| crystal | space group | system | functional | calculated bandgap energy [eV] | experimental value |
|---|---|---|---|---|---|
| L12 HfPt3 | Pm-3m | (001) plane strained biaxially by -2.25% | GW (G0W0 from PBEsol) | 0.00 | - |
| CsK4CuO2Se | P4/mmm | uniaxially strained by +1.5% along [001], zero transverse strain | PBEsol | 1.10 | - |
| double perovskite Sr2AlTaO6 | - | uniaxial [001] strain of -1.2% | ωB97X | 10.37 | - |
| HfZr2Pd | P4/mmm | - | HSE06 | 0.00 | - |
| SbGa3Se4Te2 | Cm | - | GW (G0W0 from HSE06) | 1.74 | - |
| VAgGa2 | P4/mmm | - | HSE06 | 0.00 | - |
| CdZn3Se3Te | R3m | cell parameters taken from MgZn3Se3Te | HSE06 | 1.50 | - |
| wurtzite BAs | - | uniaxially strained by -4.5% along [0001], zero transverse strain | CAM-B3LYP | 4.38 | unstrained BAs (F-43m): band gap 1.8 eV (approximate value) |
| Ti3Al5 | Fmm2 | - | HSEsol | 0.00 | - |
| anti-CdI2-type Ta2C | - | applied [11-20]–[1-100] shear of +1.2% | LDA (VWN) | 0.00 | unstrained Ta2C (P-3m1): band gap 0 eV (a metal, no gap) |
| K2AlInO4 | P2/m | - | r²SCANh | 4.30 | - |
| RbNa2NbO4 | I-42m | - | HSE06 | 5.76 | - |
| InAlN2 | Pmn2_1 | uniaxial [010] strain of +0.8% | PBEsol | 1.01 | Al0.5In0.5N (alloy, wurtzite, P63mc): optical gap 2.56 eV (film, sputtered on sapphire, degenerate n-type 10^20-10^21 cm-3, Burstein-Moss shifted) |
| HfIr2Cu | I4/mmm | on the lattice of TaIr2Cu | HSE06 | 0.00 | - |
| Zr2Ag2GaAl | P-6m2 | - | r²SCAN | 0.00 | - |
| In6WO12 | R-3 | uniaxially strained by -3.6% along [0001], zero transverse strain | mBJ | 4.05 | - |
| Sr2AuCu | Amm2 | - | HSEsol+SOC | 0.00 | - |
| orthorhombic perovskite LaGaO3 | - | - | DD-RSH-CAM | 6.77 | band gap 4.4 eV |
| Sc2CuPd | Fm-3m | cell parameters taken from Sc2PtPd | HSE06 | 0.00 | - |
| Sn4SSe2Te | P2/m | - | PBEsol | 0.00 | - |
| VPdSi | P6_3/mmc | - | HSE06 | 0.00 | - |
| In2Al2NP3 | Pmm2 | - | HSE06 | 0.82 | - |
| TaZn | P4/mmm | - | PBEsol | 0.00 | - |
| WOF3 | Cmcm | (100) plane strained biaxially by +1.6% | rVV10 | 0.00 | - |
| CuBC4N4 | P-43m | uniaxially strained by -4.5% along [001], zero transverse strain | HSE06 | 4.82 | - |
| Ba2HfOS3 | Immm | - | DD-r²SCANH | 3.13 | - |
| Au3C | R-3m | - | r²SCAN | 0.00 | - |
| RhNiAs | F-43m | - | HSE06 | 0.00 | - |
| MgCN2 | R-3m | uniaxial [0001] strain of +1% | GW (G0W0 from r²SCAN) | 6.42 | - |
| Mg4InGaAs2N8 | Pm | cell parameters taken from Mg4InGaSb2N8 | HSE06 | 2.65 | - |
| epsilon-In2S3 | - | applied [0001]–[1-100] shear of +1.5% | DD-r²SCANH | 1.77 | unstrained In2S3 (β, I41/amd): band gap 2.0 eV (direct) |
| MgHf2Au3 | P4/mmm | at p = 10 GPa | PBEsol | 0.00 | - |